compound; space group; case; measured; method; remark; highest zone-center phonon [cm-1]
Ga2Sb; P63/mmc; +1.2% uniaxial strain along [0001]; -; r²SCAN; without LO-TO splitting; 131
NiPtBi2; P-3m1; -; -; HSE; without LO-TO splitting; 207
magnesium orthogermanate; Fd-3m; +1% (001) biaxial strain; unstrained Mg2GeO4 (Fd-3m): highest zone-centre phonon 777 cm⁻¹ (powder, Raman); GGA-PBEsol; without LO-TO splitting; 734
MoPt; P-6m2; at the lattice parameters of MoRu; -; HSE; without LO-TO splitting; 249
BaLaZn3In; P3m1; -; -; GGA-PBEsol; without LO-TO splitting; 169
InGaS2Se; Cmc2_1; [010] axis strained uniaxially by -0.75%; -; SevenNet-0+D3(BJ) (machine-learned potential); without LO-TO splitting; 344
Mg4Te3S; Cm; -; -; GGA-PBEsol; without LO-TO splitting; 308
MgCdSe2; P-4m2; on the lattice of MgCdS2; -; GGA-PBEsol; without LO-TO splitting; 355
monoclinic aluminum niobate; -; [010] axis strained uniaxially by +1.5%; -; r²SCAN; without LO-TO splitting; 935
MgY2SiO6; I4/m; -; -; GGA-PBEsol; without LO-TO splitting; 799
MgZn4S4Se; R3m; +1% (0001) biaxial strain; -; r²SCAN; without LO-TO splitting; 387
BaAu2Ga2; I4/mmm; +2.25% [001] uniaxial strain, lateral dimensions fixed; -; GGA-PBEsol; without LO-TO splitting; 159
RbZnAs; P-6m2; -; -; PET-OMat-S (machine-learned potential); without LO-TO splitting; 219
Lu3AuO6; P-1; -; -; r²SCAN; without LO-TO splitting; 653
VGaFe2; P4/mmm; at the lattice parameters of VGaRu2; -; SevenNet-l3i5 (machine-learned potential); without LO-TO splitting; 216
Au4AgSn3; Pmm2; -; -; r²SCAN; without LO-TO splitting; 169